DFT results

Q: What does r2SCAN0 give for rock-salt RbI (space group Fm-3m)?
A: The a is 7.385 angstrom.
Experimentally, RbI (Fm-3m) has a = 7.34 Å.

Task: estimate the rev-vdW-DF2 result for YAuGe (space group P63mc).
Answer: a 4.445 angstrom and length of lattice vector c 7.296 angstrom
In experiments on YAuGe (P63mc), a = 4.406, c = 7.301 Å (single crystal, 295 K, single-crystal X-ray diffraction).

Q: What does BEEF-vdW give for melilite-type Sr<sub>2</sub>CdGe<sub>2</sub>OS<sub>6</sub>?
A: The a is 9.794 angstrom and the length of lattice vector c is 6.326 angstrom.
Measurements on Sr2CdGe2OS6 (P-421m) find a = 9.592 Å (tetragonal).

Task: estimate the HSE06+D3 result for monoclinic neodymium titanium oxide Nd<sub>2</sub>Ti<sub>2</sub>O<sub>7</sub> (space group P2<sub>1</sub>).
Answer: a 7.605 angstrom, length of lattice vector b 5.427 angstrom, length of lattice vector c 12.927 angstrom and β 98.52 °
As measured, it has a = 7.67, b = 5.46, c = 12.99 Å (on the paper's own axes).

Task: estimate the LAK result for hexagonal tungsten boride WB<sub>4</sub> (space group P6<sub>3</sub>/mmc).
Answer: a 2.964 angstrom and length of lattice vector c 10.996 angstrom

Task: estimate the DFT (PBE) result for trigonal Pd<sub>2</sub>In<sub>3</sub> intermetallic (space group P-3m1).
Answer: a 4.621 angstrom and length of lattice vector c 5.591 angstrom
Measurements on it find a = 4.52, c = 5.49 Å (D5_13).

Task: estimate the vdW-DF2 result for cubic nickel sulfide Ni<sub>3</sub>S<sub>4</sub> (space group Fd-3m).
Answer: a 9.785 angstrom
Experimentally, Ni3S4 (Fd-3m) has a = 9.48 Å.

Q: What does BEEF-vdW give for trigonal Ca<sub>3</sub>Ga<sub>3</sub>TaSi<sub>2</sub>O<sub>14</sub> (space group P321)?
A: The a is 8.242 angstrom and the length of lattice vector c is 5.037 angstrom.
In experiments on it, a = 8.11, c = 4.983 Å (single crystal, single-crystal X-ray diffraction).